DFT results

At the GGA-PBEsol level, CoPd (space group R-3m) (pressure: 3 GPa) shows a mean atomic volume of 12.6 Å^3/atom.
According to GW (G0W0@PBE), HfSnO4 (space group Cmmm) (pressure: 7.5 GPa) has a calculated bandgap of 4.29 eV.
According to PET-OMAD-S+D3(BJ) (machine-learned potential), SbAlSe2Te (space group R3m) has a bulk modulus B_0 of 49 GPa.
According to GGA-PBEsol, ordered Sn0.25Si0.75O2 (space group Cmmm) has a lattice parameter a of 6.058 Å, a b-axis length of 6.229 Å, a unit-cell edge length c of 5.679 Å, a ρ_calc of 5.129 g cm⁻³ and a mean NN distance of 1.814 Å.
At the r2SCAN+SOC level, LiCaSn (space group P-6m2) shows a formation energy of -0.64 eV per atom.
According to PET-OMAD-S (machine-learned potential), TiTa4NbC6 (space group Cm) (-4.5% axial strain along [010] at fixed cross-section) has a strain-induced change in total energy of 37.34 meV/atom and a uniaxial tensile stress (negative in compression) of -25.95 GPa.
At the r2SCAN meta-GGA level, NbSiC2 (space group P3m1) shows a lattice parameter a of 3.206 Å, a unit-cell edge length c of 16.46 Å, a ρ_calc of 4.930 g cm⁻³, a mean NN distance of 1.963 Å, a minimum first-shell coordination distance d_min of C of 1.886 Å and a maximum first-shell bond length around carbon of 2.180 Å.
At the GGA-PBE level, Si2P2O (space group Cmc21) (+2% biaxial strain in the (001) plane) shows a mean atomic volume of 19.7 Å^3/atom.
At the GGA-PBEsol level, gamma-Mg2GeO4 shows a ρ_calc of 4.365 g cm⁻³, a mean NN distance of 1.868 Å, a lattice parameter a of 8.261 Å and an avg. NN distance at the Ge site (4 neighbors) of 1.790 Å. In experiments on it, the density is 4.389 g/cm³ (spinel, single crystal, 298 K) and a = 8.255 Å (spinel, high-pressure form).
According to GGA-PBE, VPd15Ga2Al2 (space group P4/mmm) has a lattice parameter a of 3.905 Å and a unit-cell edge length c of 19.55 Å.
At the GGA-PBEsol level, zincblende GaBi shows a DOS near E_F (about ±0.2 eV) of 0.098 states/eV per atom.
At the MACE-MPA-0+D3(BJ) (machine-learned potential) level, Ga4Al2P3Sb3 (space group P-4m2) (P-4m2-ordered, unlike-pair fraction 44%) shows a mean atomic volume of 24.0 Å^3/atom.
At the r2SCAN meta-GGA level, AgAuF4 (space group I4/mcm) (+2% biaxial strain in the (001) plane) (remark: doubtful) shows a unit-cell edge length c of 10.52 Å and a mean NN distance of 2.050 Å. In experiments on unstrained AgAuF4 (I4/mcm), a = 5.791, c = 10.817 Å (synchrotron powder XRD).
At the GGA-PBEsol level, In3PAsSb (space group P3m1) (+4.5% shear deformation between [1-100] and [0001]) shows a strain-induced change in total energy of 3.935 meV/atom and a shear stress σ_s of 0.953 GPa.
According to r2SCAN meta-GGA, YAl3 (space group Fm-3m) has a calculated bandgap of 0.00 eV.
According to GGA-PBE, BaPCl (space group Cc) (-3% isotropic strain within the (001) plane) has a calculated lowest direct bandgap of 0.831 eV.
At the PET-MAD-S 1.6 (machine-learned potential) level, GeHf5N8 (space group Pm) shows a Voigt–Reuss–Hill shear modulus of 40.62 GPa, a Hill-averaged Young's modulus of 109.4 GPa, a Hill-averaged Poisson ratio of 0.346, a polycrystalline P-wave velocity of 4.536 km/s, a polycrystalline shear wave velocity of 2.200 km/s and a θ_D from the mean sound velocity of 297.0 K.
According to r2SCAN meta-GGA, Se (space group C2/m) (pressure: 4.5 GPa) (remark: doubtful) has a DOS near E_F (about ±0.2 eV) of 0.142 states/eV per atom.
According to GGA-PBEsol, Cd2Zn2S3Se (space group P3m1) has a mean atomic volume of 22.7 Å^3/atom.
At the GGA-PBE level, Mg2SSe (space group P3m1) (at 2 GPa) shows a lattice parameter a of 4.102 Å, a unit-cell edge length c of 6.587 Å, a ρ_calc of 2.762 g cm⁻³, a mean NN distance of 2.468 Å, a minimum first-shell coordination distance d_min of Se of 2.530 Å and a maximum first-shell bond length around selenium of 2.570 Å.
According to MACE-MPA-0 (machine-learned potential), TiAl (space group P-6m2) (-3% isotropic strain within the (0001) plane) has a strain-induced change in total energy of 20.30 meV/atom and an average in-plane stress (tensile positive) of -7.091 GPa.
According to GGA-PBEsol, Ba2SnPbO6 (space group P4/mmm) has a formation energy of -2.06 eV per atom.
According to r2SCAN meta-GGA, ordered PtGe0.4Si0.6 (space group P4/mmm) has a mean atomic volume of 15.2 Å^3/atom.
According to GGA-PBE, a freestanding sheet of ordered GeS0.5Se0.5 (biaxial in-plane strain ε = +1%) (remark: doubtful) has an electron affinity χ of 3.32 eV.
At the GGA-PBE level, SnSrHf2O6 (space group P4/mmm) (pressure: 3 GPa) shows a calculated bandgap of 3.01 eV.
At the GGA-PBE level, wurtzite AlP (space group P63mc) shows a Voigt–Reuss–Hill shear modulus of 45.66 GPa, a Hill-averaged Young's modulus of 115.7 GPa, a C11 of 150.0 GPa, a C12 of 56.20 GPa and a C13 of 40.87 GPa.
At the GGA-PBE level, Pt shows a mean atomic volume of 15.6 Å^3/atom. As measured, Pt (Fm-3m) has a volume of 15.08 Å³/atom (diffraction).
At the PET-OMAD-S (machine-learned potential) level, C11b WSi2 (+2.4% axial strain along [110] at fixed cross-section) shows a lowest optical phonon frequency at Γ (imaginary shown as negative) of 224.0 cm⁻¹.
At the PET-OMat-S (machine-learned potential) level, SrPt2As2 (space group P4/nmm) (-2.4% isotropic strain within the (100) plane) shows a mean atomic volume of 20.1 Å^3/atom.
At the GGA-PBE level, CoMo (space group Pm-3m) (remark: not the ground state; doubtful) shows a Fermi-surface average of v_F of 3.306 10⁵ m/s.
According to GW (G0W0@PBE), TiO2 (space group P42/nmc) (on the lattice of HfO2) has a calculated bandgap of 2.90 eV. In experiments on unstrained TiO2 (phase not stated), the band gap is 3.1 eV (approximate).
According to HSE06 hybrid DFT, SnSi2CGe2 (space group P3m1) (at 8 GPa) has a calculated bandgap of 0.00 eV.